compound	space group	case	theory	remark	result	measured
cubic Laves phase HfZn2	-	under biaxial strain of +0.8% in the (001) plane	revPBE	-	average DOS within approximately ±0.2 eV of the Fermi level 1.147 states/eV per atom; total energy per atom referenced to zero strain 1.312 meV/atom; average in-plane normal stress (+ tensile, − compressive) 1.520 GPa	-
ZrNbC2	P-3m1	-	DFT-PBEsol	-	average DOS within approximately ±0.2 eV of the Fermi level 0.355 states/eV per atom; mean carrier speed at the Fermi energy 5.027 10⁵ m/s; arithmetic mean of the Voigt and Reuss shear moduli 138.8 GPa; Hill-averaged Young's modulus 350.7 GPa; c11 447.9 GPa; c12 135.5 GPa	Zr0.5Nb0.5C (alloy, Fm-3m): Young's modulus 451 GPa (before irradiation)
SnGe4Pb	I-4m2, No. 119	-	DFT-PBEsol	-	average DOS within approximately ±0.2 eV of the Fermi level 0.122 states/eV per atom	-
Hf3CN2	P-3m1, No. 164	-	DFT-r2SCAN	-	average DOS within approximately ±0.2 eV of the Fermi level 0.250 states/eV per atom	-
TiRhCuAl	P4mm, No. 99	-	DFT-PBEsol	-	average DOS within approximately ±0.2 eV of the Fermi level 0.752 states/eV per atom; mean carrier speed at the Fermi energy 3.207 10⁵ m/s; arithmetic mean of the Voigt and Reuss shear moduli 70.23 GPa; Hill-averaged Young's modulus 185.1 GPa; c11 247.3 GPa; c12 117.1 GPa	-
Ti2In	I4/mmm, No. 139	-	PBE+SOC	-	average DOS within approximately ±0.2 eV of the Fermi level 1.142 states/eV per atom; mean carrier speed at the Fermi energy 2.563 10⁵ m/s	-
alpha-elemental tin	Fd-3m, No. 227	under biaxial strain of +0.75% in the (110) plane	PW91	-	average DOS within approximately ±0.2 eV of the Fermi level 0.090 states/eV per atom; total energy per atom referenced to zero strain 0.864 meV/atom; average in-plane normal stress (+ tensile, − compressive) 0.519 GPa	-
AuPd2In	P3m1, No. 156	-	DFT-PBEsol	-	average DOS within approximately ±0.2 eV of the Fermi level 0.527 states/eV per atom; mean carrier speed at the Fermi energy 5.323 10⁵ m/s; arithmetic mean of the Voigt and Reuss shear moduli 26.13 GPa; Hill-averaged Young's modulus 73.86 GPa; c11 151.4 GPa; c12 125.2 GPa	-
B2 cobalt monoaluminide	Pm-3m, No. 221	-2% [001] uniaxial strain	DFT-r2SCAN	-	average DOS within approximately ±0.2 eV of the Fermi level 0.358 states/eV per atom; isotropically averaged Drude plasma energy 3.839 eV; bare in-plane plasma frequency ωp,ab 3.872 eV; intraband plasma energy for polarisation parallel to the c axis 3.773 eV; mean ρ0 × λ over crystal directions 19.24 10⁻¹⁶ Ω m²; resistivity–mean free path product in the basal plane 18.26 10⁻¹⁶ Ω m²	-
NiCuAl	P3m1, No. 156	-	DFT-r2SCAN	-	average DOS within approximately ±0.2 eV of the Fermi level 0.511 states/eV per atom; mean carrier speed at the Fermi energy 5.190 10⁵ m/s; arithmetic mean of the Voigt and Reuss shear moduli 59.91 GPa; Hill-averaged Young's modulus 158.9 GPa; c11 239.1 GPa; c12 108.0 GPa	-
Cd3SnTe4	P4/mmm, No. 123	-	LAK	-	average DOS within approximately ±0.2 eV of the Fermi level 0.205 states/eV per atom	-
MgAl	Fd-3m, No. 227	cell parameters taken from LiAl	DFT-PBEsol	-	average DOS within approximately ±0.2 eV of the Fermi level 0.407 states/eV per atom	-
fluorite-type LaH2	Fm-3m	-	DFT-PBE	-	average DOS within approximately ±0.2 eV of the Fermi level 0.329 states/eV per atom; mean carrier speed at the Fermi energy 4.944 10⁵ m/s	-
Al	Fm-3m	+1.5% biaxial strain in the (001) plane	DFT-PBE	-	average DOS within approximately ±0.2 eV of the Fermi level 0.392 states/eV per atom; mean carrier speed at the Fermi energy 14.95 10⁵ m/s; isotropically averaged Drude plasma energy 12.46 eV; bare in-plane plasma frequency ωp,ab 12.55 eV; intraband plasma energy for polarisation parallel to the c axis 12.29 eV; mean ρ0 × λ over crystal directions 5.061 10⁻¹⁶ Ω m²	unstrained Al (Fm-3m): plasma energy 14.76 eV (Drude fit to measurements, epsilon infinity taken as 1), plasma energy 14.76 eV (Drude parameter), plasma energy 14.98 eV, product of resistivity and mean free path 7.6 10⁻¹⁶ Ω m² (single crystal, by Fuchs' model, residual resistivity against thickness)
hcp osmium	-	-	DFT-PBEsol	-	average DOS within approximately ±0.2 eV of the Fermi level 0.572 states/eV per atom; mean carrier speed at the Fermi energy 7.990 10⁵ m/s; isotropically averaged Drude plasma energy 8.577 eV; bare in-plane plasma frequency ωp,ab 8.079 eV; intraband plasma energy for polarisation parallel to the c axis 9.496 eV; mean ρ0 × λ over crystal directions 5.506 10⁻¹⁶ Ω m²	-
γ-MoC	P-6m2	-0.75% uniaxial strain along [11-20]	DFT-PBE	-	average DOS within approximately ±0.2 eV of the Fermi level 0.212 states/eV per atom; mean carrier speed at the Fermi energy 5.618 10⁵ m/s; isotropically averaged Drude plasma energy 4.160 eV; mean ρ0 × λ over crystal directions 16.69 10⁻¹⁶ Ω m²; total energy per atom referenced to zero strain 1.054 meV/atom; uniaxial tensile stress (negative in compression) -4.169 GPa	-
NiCuSn2	P-3m1, No. 164	cell parameters taken from AuCuSn2	DFT-PBEsol	-	average DOS within approximately ±0.2 eV of the Fermi level 0.522 states/eV per atom; mean carrier speed at the Fermi energy 7.012 10⁵ m/s; isotropically averaged Drude plasma energy 6.191 eV; bare in-plane plasma frequency ωp,ab 6.730 eV; intraband plasma energy for polarisation parallel to the c axis 4.940 eV; mean ρ0 × λ over crystal directions 10.35 10⁻¹⁶ Ω m²	-
Ru2CuAl	I-4m2, No. 119	cell parameters taken from Ag2CuAl	DFT-r2SCAN	-	average DOS within approximately ±0.2 eV of the Fermi level 0.958 states/eV per atom; mean carrier speed at the Fermi energy 2.365 10⁵ m/s; isotropically averaged Drude plasma energy 3.390 eV; bare in-plane plasma frequency ωp,ab 3.567 eV; intraband plasma energy for polarisation parallel to the c axis 3.006 eV; mean ρ0 × λ over crystal directions 11.99 10⁻¹⁶ Ω m²	-
MoZr3N4	P-6m2, No. 187	-	DFT-r2SCAN	-	average DOS within approximately ±0.2 eV of the Fermi level 0.507 states/eV per atom; arithmetic mean of the Voigt and Reuss shear moduli 128.5 GPa; Hill-averaged Young's modulus 333.2 GPa; c11 467.5 GPa; c12 174.6 GPa; c13 170.2 GPa	-
Rb2WCl6	Fm-3m, No. 225	cell parameters taken from Cs2WCl6	DFT-PBEsol	-	average DOS within approximately ±0.2 eV of the Fermi level 1.322 states/eV per atom	-
NiAs-type scandium monotelluride	-	-2.4% [0001] uniaxial strain	DFT-r2SCAN	-	average DOS within approximately ±0.2 eV of the Fermi level 0.692 states/eV per atom; mean carrier speed at the Fermi energy 3.664 10⁵ m/s; isotropically averaged Drude plasma energy 3.115 eV; bare in-plane plasma frequency ωp,ab 2.439 eV; intraband plasma energy for polarisation parallel to the c axis 4.147 eV; mean ρ0 × λ over crystal directions 20.05 10⁻¹⁶ Ω m²	-
Nb3Au	Pm-3n	-	DFT-PBE	-	average DOS within approximately ±0.2 eV of the Fermi level 1.458 states/eV per atom	-
D022 vanadium trialuminide	-	-	DFT-PBE	doubtful	average DOS within approximately ±0.2 eV of the Fermi level 0.203 states/eV per atom	-
Ta	Im-3m	+3% biaxial strain in the (001) plane, other dimensions held	DFT-PBE	-	average DOS within approximately ±0.2 eV of the Fermi level 1.451 states/eV per atom; mean carrier speed at the Fermi energy 5.424 10⁵ m/s; isotropically averaged Drude plasma energy 8.134 eV; bare in-plane plasma frequency ωp,ab 8.018 eV; intraband plasma energy for polarisation parallel to the c axis 8.361 eV; mean ρ0 × λ over crystal directions 4.574 10⁻¹⁶ Ω m²	unstrained Ta (Im-3m): plasma energy 6.2 eV